Calculations on Na2MgSnSe4 (I-4) (at 1 GPa) with HSE06 (remark: without LO-TO splitting) yield a top zone-centre optical mode of 308 cm^-1.

With r2SCAN+D3(BJ), we obtain for CaCu2Al (R-3m) (remark: doubtful: it includes the strain energy of another functional's geometry) an enthalpy of formation of -0.24 eV per atom.

With mBJ, we obtain for LiAlSn2O6 (R3) a calculated band gap of 4.26 eV.

Calculations on TiAg (Pmma) with EAM (force field) yield a volume per atom of 17.7 Å3/atom. In the lab, TiAg (P4/mmm) shows a volume of 17.17 Å³/atom (diffraction).

With BEEF-vdW, we obtain for LaYCu2In6 (Amm2) a volume per atom of 24.4 Å3/atom.

Calculations on perovskite KZnF3 (at 10 GPa) with MACE-MPA-0 (machine-learned potential) yield a volume per atom of 12.6 Å3/atom. As measured, KZnF3 (Pm-3m) at ambient pressure has a volume of 13.29 Å³/atom (diffraction).

Calculations on V4SnC2Se (P-6m2) with r2SCAN yield a mean density of states in a window of roughly ±0.2 eV centred on E_F of 0.681 states/eV per atom.

With HSEsol, we obtain for Ga7NP3As3 (R3m) a calculated band gap of 0.00 eV.